compound & symmetry & system & method & average volume per atom [Å3/atom] & measured \\
\hline
rock-salt InSb & Fm$\bar{3}$m & at 1 GPa & DFT-LDA & 26.0 & InSb (F-43m) at ambient pressure: volume 33.98 Å³/atom (diffraction) \\
Co$_{4}$Cu$_{5}$Ni & P2/m & -0.8% axial strain in the [100] direction & GGA-PBEsol & 10.9 & - \\
Ba$_{5}$Ga$_{5}$Sn & P$\bar{6}$m2 & - & N12 & 30.0 & - \\
SnCd2S2Se & I4mm & - & MACE-MPA-0 (machine-learned potential) & 23.3 & - \\
TiSn$_{3}$SSe$_{7}$ & P3m1 & at 2 GPa & SCAN+rVV10 & 23.6 & - \\
Hf$_{4}$GaC$_{3}$ & P6$_{3}$/mmc & - & r²SCAN & 14.3 & - \\
HfZr$_{3}$Pt$_{4}$Pd$_{8}$ & I4/mmm & - & HSE & 15.9 & - \\
FeB-type MnB & - & - & r²SCAN & 8.3 & volume 8.58 Å³/atom (diffraction) \\
PtTiNb$_{2}$S$_{8}$ & P3m1 & - & r2SCAN+D3(BJ) & 19.2 & - \\
B$_{6}$As$_{5}$Sb & Cm & +2% equibiaxial strain in (001) & r²SCAN & 14.9 & - \\
Ag$_{2}$Zn$_{2}$AlGaSe$_{6}$ & P1 & -1.5% axial strain in the [010] direction & r2SCAN+D3(BJ) & 23.6 & - \\
CuNbO$_{3}$ & P2$_{1}$/c & +1.6% equibiaxial strain in (100) & MACE-MPA-0 (machine-learned potential) & 11.8 & unstrained CuNbO3 (C2/m): volume 13.54 Å³/atom (diffraction) \\
MgGa2Te4 & I422 & at 4 GPa & r²SCAN & 27.1 & - \\
beta′-TiCu$_{4}$ & - & +4.5% equibiaxial strain in (001) & PET-OMat-S (machine-learned potential) & 12.9 & - \\
Tl$_{4}$SiGeS$_{10}$ & P1 & - & r²SCAN & 29.0 & - \\
PtRh3Al4 & Im-3m & - & DFT-LDA & 13.1 & - \\